With r2SCAN+rVV10, we obtain for Sn3Zr5B (P63/mcm, hexagonal) a density of 7.48 g/cm³, an energy above competing phases of -32 meV/atom, a cohesive energy of 5.96 eV/atom and a states at Fermi level of 0.56 per eV per atom.
Calculations on wurtzite gallium nitride with r2SCAN+rVV10 yield a volume of 11.3 Å³ per atom. In experiments on it, the volume is 11.52 Å³/atom (diffraction).
With r²SCAN, we obtain for NiNa2H5 (P4/mmm, tetragonal) an energy to give off H2 of 0.58 eV per molecule and a mass that the first step gives off as H2 of 2.76 %.
Calculations on Li2Ni3Zn4 (P-3m1) with r²SCAN yield a shear modulus of 41 GPa and a Young's modulus of 110 GPa.
With r²SCAN, we obtain for the (20-21) surface of SmRhSn (P-62m) a surface energy of 1.21 J/m².
With HSE, we obtain for LuSb3O9 (Cc, monoclinic) a calculated band gap of 3.00 eV.
Calculations on RuC4O4F6 (P-1, triclinic) with r2SCAN+rVV10 yield a volume of 12.2 Å³ per atom.
With r²SCAN, we obtain for AlTi8C4 (I4/m, tetragonal) a calculated band gap of 0.00 eV.